(110) Ge₂N₂O surface in Cmc2₁, No. 36, d_slab = 19.7 Å by MACE-MPA-0 (machine-learned potential) → surface formation energy 1.22 J/m^2
Hf₂PtNiSn₂ intermetallic in R3m, No. 160, (112̄0) facet, d_slab = 8.7 Å by GGA-PBEsol → average nearest-neighbour interatomic distance 2.577 Å, z_max − z_min of the slab's atomic positions 7.093 Å, closest atom–atom distance 2.466 Å
1T-HfS2 in P-3m1 by HSE06@PBE → computed band gap 1.75 eV [measured: band gap 1.99 eV (1T, CdI2-type, 300 K, optical absorption)]
Ga5As4Sb in Cm, (010) surface, 8.2 Å film by HSE06@PBE → E_vac − E_CBM 3.71 eV
Ni2GeSi in P21, (100) surface, 4.7 Å film by GGA-PBE → surface formation energy 0.66 J/m^2
PtCuAl₄ intermetallic in Cmme, No. 67 by GGA-PBEsol → atomic volume 15.4 Å³ per atom
ordered AlP₀.₄As₀.₆ in R3m, No. 160, neutral Al antisite on the P site (site 2 of 2), pure-element reservoirs, 70-atom supercell by PET-OMat-S (machine-learned potential) → formation energy E_f 3.82 eV
ordered Ta₀.₅Nb₀.₅S₂, ultrathin sheet by SevenNet-l3i5 (machine-learned potential) → average two-dimensional elastic modulus E2D 73.32 N/m
ordered InP₀.₅As₀.₅ in P4̄m2, No. 115, neutral In vacancy, pure-element reservoirs, 32-atom supercell by PET-OMat-S (machine-learned potential) → formation energy E_f 3.49 eV
VCo2Sn in Fm-3m, Pb substituting for Sn, 1 in 8 by GGA-PBEsol (remark: doubtful: the average over energy may be far from the value at the Fermi level itself, and can even change the other way) → DOS spin polarization near EF 43.37 %
(010) TeO₂ surface in P2₁2₁2₁, No. 19, d_slab = 9.9 Å by MACE-MPA-0 (machine-learned potential) → surface formation energy 0.32 J/m^2
lanthanum tantalum niobium oxide La₂TaNbO₈ in C2, No. 5, Sr substitutional on La (site 1 of 2), on 1 of 4 sublattice sites by r²SCAN → total spin moment per cell 0.999 Bohr magnetons, highest spin magnetic moment among all atomic sites 0.091 Bohr magnetons
(112̄0) HgSnNP surface in P3m1, No. 156, d_slab = 7.9 Å by GGA-PBE → E_vac − E_CBM 4.53 eV
(110) anatase-type SnO₂ surface in I4₁/amd, No. 141, d_slab = 7.1 Å by HSE06@PBE → E_vac − E_CBM 4.98 eV [measured: SnO2 (P42/mnm): electron affinity 4.8 eV]
cobalt indium antimonide Co₂InSb in P2₁, No. 4 by PET-OMat-S (machine-learned potential) → K0 112 GPa
(112̄0) ZrSiC₂ surface in R3m, No. 160, d_slab = 4.9 Å by HSE → E_vac − E_CBM 3.39 eV